Simulation summary

## Ni2ZrSnO6 (space group R3), spins alternating (0001) planes
PBEsol+SOC results
maximum site-projected spin moment: 1.413 Bohr magnetons
max. abs. orbital moment on a single atom: 0.133 Bohr magnetons

## SrCa2CuSi2O8 (space group P-3m1)
HSE results
maximum site-projected spin moment: 0.820 Bohr magnetons

## CaFeSb2O6 (space group R3), on the lattice of CaFeBi2O6
OFR2 results
maximum site-projected spin moment: 3.591 Bohr magnetons
optical transition energy (median): 4.644 eV

## Sc3TiO (space group Pm-3m)
GGA-PBEsol results
remark: not the ground state; doubtful: differences from other cells or methods may come from unequal k-meshes, smearings or other settings
maximum site-projected spin moment: 1.060 Bohr magnetons

## Ba3HfTiMnO9 (space group P3m1)
LDA results
maximum site-projected spin moment: 2.591 Bohr magnetons

## manganese hexafluorotitanate (MnTiF6) (space group Fm-3m), -1.5% biaxial strain in the (111) plane
WC results
maximum site-projected spin moment: 4.417 Bohr magnetons
magnetocrystalline anisotropy energy (positive for an easy axis): 0.000 meV atom⁻¹
E_MCA/V (easy axis positive): 0.003 MJ/m³
M_orb for the most magnetic atomic species: 0.003 Bohr magnetons
energy difference ΔE with respect to the unstrained lattice: 2.326 meV atom⁻¹
mean in-plane stress σ∥ (positive = tensile): -1.011 GPa

## FeGaO3 (space group P63/mmc)
SCAN+rVV10 results
maximum site-projected spin moment: 4.178 Bohr magnetons
expt.: FeGaO3 (Pna21): ordered moment 3.9 μB (for Fe, Fe1 site)

## Ca3NiTiO6 (space group R-3c), on the lattice of Ca3NiMnO6
r²SCAN results
maximum site-projected spin moment: 1.602 Bohr magnetons